With HSE06, we obtain for Cs3VO4 (space group #44) a theoretical smallest direct gap of 4.978 eV.

With PET-OMat-S (machine-learned potential), we obtain for Ba2SrMg2As4 (space group #12) a bulk modulus of 39 GPa.

Calculations on TiSi2-type RuAl2 (under biaxial strain of -2% in the (001) plane) with r2SCAN (remark: doubtful: the gap is so narrow that the bands may be crossed or inverted) yield a theoretical band gap of 0.02 eV. Measurements on unstrained RuAl2 (Fddd) find a band gap of 0.3 eV (polycrystal, 95% dense, Arrhenius fit of resistivity above 500 K).

With PBEsol, we obtain for In2GaPSb2 (space group #8) a highest zone-centre vibration of the computed cell of 333.6 cm⁻¹.

With WC, we obtain for NbCu3 (space group #221) (remark: without LO-TO splitting) a top optical phonon of 205 cm⁻¹.

With PBEsol, we obtain for MgAg2SnTe4 (space group #82) (-2.4% axial strain in the [100] direction) a theoretical smallest direct gap of 0.197 eV.

Calculations on W2GaC (space group #160) with r2SCAN yield a density of 14.26 g/cm³, a mean distance to the nearest neighbour of 2.279 Å, a lattice constant a of 2.991 Å, a lattice constant c of 20.27 Å and a mean distance from the W site to its 3 nearest neighbours of 2.129 Å.

Calculations on MoRh3Ga2 (space group #123) with HSEsol (remark: without LO-TO splitting) yield a top optical phonon of 264 cm⁻¹.

With LDA, we obtain for CsSbCl6 (space group R-3) (remark: doubtful) a hole mass (harmonic mean over directions) of 2.003 m_e.

With PBEsol, we obtain for Cs4BeBi2 (space group #166) a hole mass (harmonic mean over directions) of 1.109 m_e, a shear modulus (Hill average) of 4.46 GPa, a Young's modulus (Hill average) of 11.75 GPa, an elastic constant C11 of 17.10 GPa and an elastic constant C12 of 8.38 GPa.

Calculations on ZrIr2Pd (space group #123) with PET-OMat-S (machine-learned potential) yield a bulk modulus of 222 GPa.

With DD-r²SCANH, we obtain for Bi2Se2IBr (space group Pm) a theoretical band gap of 2.18 eV.

With r2SCAN, we obtain for MgHgZn3Te5 (space group R3m) an energy of formation of -0.57 eV per atom.

Calculations on MgCd2HgTe4 (space group P3m1) with r²SCAN+D3(BJ) yield a theoretical smallest direct gap of 0.811 eV.

With PBEsol, we obtain for TiMoRu2 (space group Cmcm) a volume of 14.3 Å³ per atom.

With r²SCAN+rVV10, we obtain for TiTaCoAl5 (space group #123) (at the lattice parameters of TiTaNbAl5) a net moment of 0.49 μB per atom.

Calculations on CaTiF6 (space group #225) with HSE06 yield an energy of formation of -3.83 eV per atom.

With PBEsol, we obtain for ordered CaCu2Te1.5Se0.5 (space group #8) (at 1.5 GPa) a volume of 21.4 Å³ per atom.

Calculations on Hf6CNO (space group #149) (-4.5% strain along the [1-100] axis, no transverse cell relaxation) with MS-B86bl yield a theoretical band gap of 0.00 eV.

Calculations on AgIn2 (space group #225) with HSE06 yield a volume of 24.6 Å³ per atom. Experimentally, AgIn2 (I4/mcm) has a volume of 22.17 Å³/atom (diffraction).

Calculations on LuCo4Ga (space group F-43m) with r2SCAN yield a lattice constant a of 6.871 Å, a density of 9.836 g/cm³ and a mean distance to the nearest neighbour of 2.568 Å.

With HISS, we obtain for Zr2N2Se (space group #194) (at 8 GPa) a volume of 14.4 Å³ per atom.

With PET-OMat-S (machine-learned potential), we obtain for TiAl3-type TaNi3 (under biaxial strain of -1.2% in the (100) plane) an energy relative to the unstrained cell of 2.868 meV/atom and a mean in-plane stress, positive in tension of -3.181 GPa.

Calculations on ordered Mg0.5Zn0.5Se (space group #115) ((3+3) SL) with HSE06 yield a theoretical band gap of 2.87 eV.